compound, symmetry, case, method, remark, result, expt.
monoclinic N6 Sc5 Y1, "C2/m, no. 12", -, PET-OMat-S (machine-learned potential), without LO-TO splitting, highest-frequency Γ mode without LO–TO splitting 639 cm⁻¹, -
MgZnO2, Pmn21, -, HSE06@PBE, -, calculated bandgap energy 3.66 eV, "Mg0.5Zn0.5O (alloy): band gap = 4.5 eV (film, metastable solid solution)"
AlB2-type tantalum diboride, -, in the MoB2 lattice, PBEsol, -, bulk elastic modulus 384 GPa, "TaB2 (AlB2-type hexagonal, P6/mmm): bulk modulus = 336.3 GPa (powder, equation of state from high-pressure X-ray diffraction)"
rhombohedral S4 Se1 Zn5, "R3m, no. 160", uniaxial strain ε = -0.5% along [1-100], Stillinger-Weber (force field), -, average volume per atom 20.4 Å3/atom, -
tetragonal Ge2 O6 Ti1 Zr1, "P4/mmm, no. 123", -, PBE, doubtful, mh* (harmonic average over directions) 1.648 mₑ, -
SnSi3C4, P3m1, +2.25% biaxial strain in the (0001) plane, GW (G₀W₀@PBEsol), -, calculated smallest direct gap 3.462 eV, -
PbSnCSe, R3m, at 2 GPa, optB88-vdW, -, average volume per atom 27.0 Å3/atom, -
B2 CoFe, -, uniaxial strain ε = +1% along [111], PBEsol, -, average volume per atom 11.0 Å3/atom, unstrained CoFe (Pm-3m): volume = 11.66 Å³/atom (diffraction)
monoclinic Ge3 Sn2 Te5, "C2/m, no. 12", -, PET-MAD-S 1.6 (machine-learned potential), without LO-TO splitting, highest-frequency Γ mode without LO–TO splitting 124 cm⁻¹, -
CsGeBrI2, P4/mmm, -, PBEsol, doubtful: the gap is so narrow that the bands may be inverted, average electron effective mass 0.06 mₑ, -
HfZrN2, P3m1, at 3 GPa, PBEsol, -, volumetric change -1.059 %, -
orthorhombic Si4 Ti2 V1 Zr1, "Pmmm, no. 47", at p = 6 GPa, PET-OMAD-S (machine-learned potential), -, average volume per atom 14.0 Å3/atom, -
YSc6GaN8, Pmm2, -, PBEsol, doubtful: it includes the strain energy of another functional's geometry, enthalpy of formation -2.01 eV per atom, -
orthorhombic O3 Sn2 Zn1, "Cmm2, no. 35", -, rSCAN, doubtful: it includes the strain energy of another functional's geometry, enthalpy of formation -1.36 eV per atom, -
tetragonal Ba1 Hf2 O6 Sr1, "P4/mmm, no. 123", +3% shear deformation between [110] and [001], PBE, -, elastic strain energy 3.465 meV/atom; τ_shear 2.555 GPa, -
orthorhombic Ga1 Li1 S4 V1, "Imma, no. 74", "biaxial ε∥ = +2%, (100) plane", SevenNet-l3i5 (machine-learned potential), -, average volume per atom 19.2 Å3/atom, -
rhombohedral potassium hexafluoroarsenate(V), -, uniaxial strain ε = -1.5% along [11-20], PET-MAD-S 1.6 (machine-learned potential), -, "elastic strain energy 0.316 meV/atom; σ (uniaxial, tension positive) -0.529 GPa", -
DyNbO4, I41/amd, -, r²SCAN, -, highest spin magnetic moment among all atomic sites 4.854 μ_B, -
hexagonal Cd4 Hg1 Se5, "P63mc, no. 186", -, GLLB-SC, -, calculated bandgap energy 0.75 eV, -
rhombohedral Al1 Ga1 Sb2, "R3m, no. 160", "biaxial ε∥ = +2%, (0001) plane", LDA, -, average volume per atom 28.9 Å3/atom, -
hexagonal Al1 In1 Te3, "P63/mmc, no. 194", -, PBEsol, doubtful, DOS near EF (about ±0.2 eV) 0.189 states/eV per atom, -
B2 iron monoaluminide, -, "(001) biaxial strain, ε∥ = +2.4%, ε⊥ = 0", MEAM (force field), -, lowest optical phonon frequency at Γ (imaginary shown as negative) 231.4 cm⁻¹, -
MnPdPt2Ni4, Pmm2, -, PET-OMat-S (machine-learned potential), -, average volume per atom 13.0 Å3/atom, -
monoclinic Ge1 O4 Si1, "P21, no. 4", uniaxial strain ε = -3% along [100], PBEsol, -, "elastic strain energy 2.532 meV/atom; σ (uniaxial, tension positive) -1.488 GPa", -